Crystal; Symmetry; Functional; Remark; Average volume per atom [A^3/atom]; lab value
jeppeite (K2Ti6O13); C2/m; PBE+D3; -; 12.7; volume 12.73 Å³/atom (diffraction)
Mn4Nb2O9; #165; r²SCAN+D3; D3 may have made this false; 11.6; volume 10.96 Å³/atom (diffraction)
FeB-type MnB; Pnma; revPBE+D3; -; 8.1; volume 8.59 Å³/atom (300 K, diffraction)
HgF; #139; DFT-PBE; -; 20.7; volume 18.25 Å³/atom (diffraction)
Nb2SnC MAX phase; P63/mmc; vdW-DF3-opt2; -; 15.8; -
B2S3-I; -; HSEsol; -; 20.9; volume 20.04 Å³/atom (diffraction)
WOCl4; #79; rVV10; -; 23.1; volume 23.94 Å³/atom (diffraction)
green phase BaGd2CuO5; -; revPBE; -; 14.8; volume 14.16 Å³/atom (diffraction)
Na; #229; revTPSS; -; 37.4; volume 37.98 Å³/atom (78 K, diffraction)
HoCoO3; #62; BLYP; -; 10.8; volume 10.27 Å³/atom (diffraction)
Hf3Si2; #127; rVV10; -; 18.3; -
Mn3Si; Fm-3m; RPBE; -; 11.5; volume 11.67 Å³/atom (diffraction)